Simulation summary

HfTi4MoN6 (space group C2/m) by r²SCAN -> unit-cell edge length a 10.09 Å, cell parameter along the b axis 3.031 Å, cell parameter along the c axis 8.650 Å, ρ_calc 7.621 g/cc, avg. NN distance r_NN 2.096 Å, conventional unit-cell parameter β 115.0 deg
half-Heusler SnCoTa, Hf dopant on a Ta site, 1 in every 8 substituted by r²SCAN -> unit-cell edge length a 5.940 Å, average distance from the dopant site to its 4 nearest neighbors 2.624 Å, relative change in mean atomic volume 0.928 %
orthorhombic SnCd₂O₄ (space group Pbam), P dopant on an O site (5-fold site), 1 in every 16 substituted by r²SCAN -> unit-cell edge length a 5.638 Å, cell parameter along the b axis 10.41 Å, cell parameter along the c axis 3.205 Å, average distance from the dopant site to its 5 nearest neighbors 2.521 Å, relative change in mean atomic volume 5.923 %
triclinic MgNa₂H₄Se₂O₁₀ (space group P1̄), Ca dopant on a Na site, 1 in every 4 substituted by r²SCAN -> unit-cell edge length a 5.602 Å, cell parameter along the b axis 5.866 Å, cell parameter along the c axis 7.269 Å, average distance from the dopant site to its 11 nearest neighbors 2.644 Å, relative change in mean atomic volume 1.163 %
monoclinic Pb₂RuMgO₆ (space group C2/m), Ga dopant on a Pb site, 1 in every 6 substituted by r²SCAN -> unit-cell edge length a 9.536 Å, cell parameter along the b axis 5.672 Å, cell parameter along the c axis 5.413 Å, average distance from the dopant site to its 5 nearest neighbors 2.013 Å, relative change in mean atomic volume -2.207 %
delafossite CoPdO₂ (space group R3̄m) by GGA-PBEsol -> unit-cell edge length a 2.815 Å, cell parameter along the c axis 17.69 Å, ρ_calc 8.099 g/cc, avg. NN distance r_NN 1.912 Å, minimum distance between any two atoms 1.884 Å; vs expt.: a = 2.83, c = 17.745 Å (3R delafossite, powder X-ray diffraction)
β-MoB2 (space group R-3m), Re substituting for Mo, 1 in 8 by r²SCAN -> unit-cell edge length a 3.011 Å, cell parameter along the c axis 20.80 Å, average distance from the dopant site to its 10 nearest neighbors 2.332 Å, relative change in mean atomic volume -0.462 %
rhombohedral Sn₆GaIn₈ (space group R3̄), Si dopant on an In site (13-fold site), 1 in every 16 substituted by GGA-PBEsol -> unit-cell edge length a 8.387 Å, cell parameter along the c axis 18.91 Å, average distance from the dopant site to its 13 nearest neighbors 3.333 Å, relative change in mean atomic volume -1.359 %
Zr4Al (space group I4/m) by r²SCAN -> unit-cell edge length a 7.082 Å, cell parameter along the c axis 4.321 Å, ρ_calc 6.004 g/cc, avg. NN distance r_NN 3.028 Å, minimum distance between any two atoms 3.010 Å
wurtzite-derived Zn₂PN₃, Ni dopant on a P site, 12.5% Ni substitution by r²SCAN -> unit-cell edge length a 9.331 Å, cell parameter along the b axis 5.431 Å, cell parameter along the c axis 4.988 Å, average distance from the dopant site to its 4 nearest neighbors 1.811 Å, relative change in mean atomic volume 0.873 %
orthorhombic Pt₂YGe (space group Pnma), In dopant on a Ge site, 1 in every 8 substituted by r²SCAN -> unit-cell edge length a 7.355 Å, cell parameter along the b axis 7.074 Å, cell parameter along the c axis 5.696 Å, average distance from the dopant site to its 9 nearest neighbors 2.836 Å, relative change in mean atomic volume 1.628 %
rhombohedral ordered Cd₀.₃₇₅Hg₀.₁₂₅Zn₀.₅Te (space group R3m), Ga dopant on a Zn site (site 2 of 4), 1 in every 12 substituted by r²SCAN -> unit-cell edge length a 4.491 Å, cell parameter along the c axis 88.30 Å, average distance from the dopant site to its 4 nearest neighbors 2.802 Å, relative change in mean atomic volume 0.841 %
MgFeIr2 (space group Fm-3m) by r²SCAN -> unit-cell edge length a 6.065 Å
Ti2CSi (space group P63/mmc) by r²SCAN -> unit-cell edge length a 3.047 Å, cell parameter along the c axis 12.79 Å; vs expt.: a = 3.047, c = 12.804 Å (powder XRD)
Ca2AlTaO6 (space group P21/c), F substituting for O (site 1 of 3), 1 in 24 by HSE -> unit-cell edge length a 5.398 Å, cell parameter along the b axis 5.433 Å, cell parameter along the c axis 9.304 Å, average distance from the dopant site to its 2 nearest neighbors 2.083 Å, relative change in mean atomic volume 0.633 %
monoclinic AlGa₂In₃Sb₆ (space group Pm), Si dopant on a Sb site (next to 1 Ga and 3 In), 1 in every 12 substituted by r²SCAN -> unit-cell edge length a 7.760 Å, cell parameter along the b axis 4.412 Å, cell parameter along the c axis 10.96 Å, average distance from the dopant site to its 4 nearest neighbors 2.555 Å, relative change in mean atomic volume -2.152 %